Computed values

L10 FeNi in P4/mmm was studied in LDA, where its density of states within about 0.2 eV of the Fermi level equals 0.658 states/eV per atom, its mean Fermi velocity equals 4.365 10⁵ m/s, its spin polarisation near the Fermi level equals -28.00 % and its largest spin moment on one atom equals 2.492 μB. Measurements on FeNi (alloy, Fm-3m) find an ordered moment of 2.6 μB (for Fe, neutron diffuse scattering).